Calculated properties

compound  symmetry  case  theory  remark  largest atomic spin magnetic moment [Bohr magnetons]  measured
intermetallic NiAu₃  I4/mmm  point defect Pd_Au (site 3 of 3), 8.33% Pd  DFT-LDA  -  0.032  -
Cs₂RbFeF₆ (cesium rubidium iron fluoride)  Fm3̄m  (110) facet, 9.7 Å film  r2SCAN meta-GGA  -  4.173  -
MgLa₂IrO₆ (magnesium lanthanum iridium oxide)  P2₁/c  (010) facet, 8.4 Å film  HISS  -  0.600  -
InCrS3  -  sheet  r2SCAN+rVV10  -  2.926  -
Li₃CeSb₂ (lithium cerium antimonide)  P3̄m1  point defect Mg_Li (7-fold site), 1 in 27  HSE06 hybrid DFT  -  1.046  -
Sr₄MoAlO₈ (strontium molybdenum aluminum oxide)  Cmmm  point defect Alᵢ[0], 28-atom cell  DFT (PBEsol)  doubtful: differences from other cells or methods may come from unequal k-meshes, smearings or other settings  1.321  -
DyAgCu4  F-43m  -  PBEsol+U  -  4.427  -
MnPtSe4  C2/m  sheet, 1 layer  sX-LDA  not the ground state  4.384  -
vanadium(III) oxychloride  Pmmn  -  r2SCAN+rVV10  -  1.861  ordered moment = 1.3 μB (for V, roughly, at 2 K, by neutron diffraction, on a powder)
CrGaS3  Cmc21  -  optB88-vdW  -  2.848  -
Cs₂V₅O₁₃ (cesium vanadium oxide)  I4mm  -  r2SCAN+rVV10  -  0.601  -
Cs₃IrO₄ (cesium iridium oxide)  I4/mmm  -  r2SCAN+rVV10  -  0.786  -
orthorhombic CaVO3  Pnma  (100) surface, 8.0 Å film  HSE06 hybrid DFT  -  0.972  -
BaCoTe2O8  C2/m  (100) surface, 4.2 Å film  r2SCAN meta-GGA  -  0.753  -
Cd₂Zn₄S₃Se₃  P3m1  point defect Znᵢ[0], 48-atom cell  optB88-vdW  -  0.000  -
langasite-type Sr₃Fe₃Si₂NbO₁₄  -  -  DFT-LDA  not the ground state  3.889  ordered moment = 3.87 μB (for Fe, 1.8 K, neutron powder diffraction)
Ba2SrIrO6  C2/m  -  r2SCAN meta-GGA  -  1.642  -
NaVF₄ (sodium vanadium fluoride)  P2₁/c  -  HISS  -  1.631  -
K₆CuSi₂O₈  P1̄  -  r2SCAN meta-GGA  -  0.610  -
VPt₃S₂Se₆  -  2D form  DFT (PBEsol)  -  1.079  -
Ca₂MnSe₃ (calcium manganese selenide)  Cmcm  -  DFT (PBEsol)  -  4.053  -
Rb₂OsF₂Br₄  C2/m  -  LDA+U  -  1.404  -
calcium tungstate  C2/c  point defect Lu_Ca, 1 in 4  BEEF-vdW  doubtful: differences from other cells or methods may come from unequal k-meshes, smearings or other settings  0.329  -
VCdI₄ (vanadium cadmium iodide)  -  2D form  r2SCAN+D3(BJ)-ATM  -  2.796  -
Cs₂NiCl₅ (cesium nickel chloride)  I4mm  (100) facet, 10.8 Å film  r2SCAN+rVV10  -  0.862  -
Ba₂FeGe₂O₇  P4̄2₁m  -  HLE16  -  3.607  -
BaCa₃Sr₂Fe₂O₁₂  P4̄  -  MS-PBEl  -  2.330  -
Sr2NiO3Cl  P4/nmm  (100) surface, 7.6 Å film  r2SCAN meta-GGA  -  0.952  -
BaRuPtO₆ (barium ruthenium platinum oxide)  P312  (112̄0) facet, 5.3 Å film  optB88-vdW  -  0.825  -
FrCrSe₂ (francium chromium selenide)  R3̄m  (112̄0) facet, 5.8 Å film  HSE06 hybrid DFT  -  3.453  -
(112̄0) wurtzite manganese telluride surface  -  4.4 Å film  HSE06 hybrid DFT  not the ground state  4.551  -
VO2  I41/amd  -  HLE17  -  1.316  -